Experiment gives NbIr (P4/mmm) a volume of 15.65 Å³/atom (diffraction). According to HSE06, NbIr (space group #10) has an atomic volume of 15.7 Å3/atom.
According to r2SCAN, Nb3MoRu2 (space group Cmmm) (-1.5% biaxial strain in the (001) plane) has an atomic volume of 15.8 Å3/atom.
According to SevenNet-l3i5+D3(BJ) (machine-learned potential), ordered Ga0.5Al0.5N (space group #156) has an atomic volume of 10.9 Å3/atom.
According to LDA, Cs2KRbAu2P2 (space group Pm) has an atomic volume of 29.6 Å3/atom.